crystal, space group, functional, calculated band gap [eV], lab value
B1 H1 P1, Cm, HSEsol, 2.78, -
Ga2 N4 Sn1 Zn1, Pc, HSEsol, 2.24, -
Ag1 F2, Fmm2, HSE06+D3, 2.68, "Ag1 F2 (alpha-Ag1 F2, Pbca): band gap 2.2 eV (ceramic, spectroscopic ellipsometry)"
As2 Fe1 Mn1 Si2, C2/m, r2SCAN, 0.00, -
LuHO, F-43m, DD-r2SCANH with spin-orbit coupling, 5.82, -
BiCuF8, P21/c, HSE06+D3, 3.54, -
Al5 Ru4 Ti1, Cmmm, r2SCAN, 0.00, -
Hg1 S2 Se2 W2, P63/mmc, r2SCAN, 0.82, -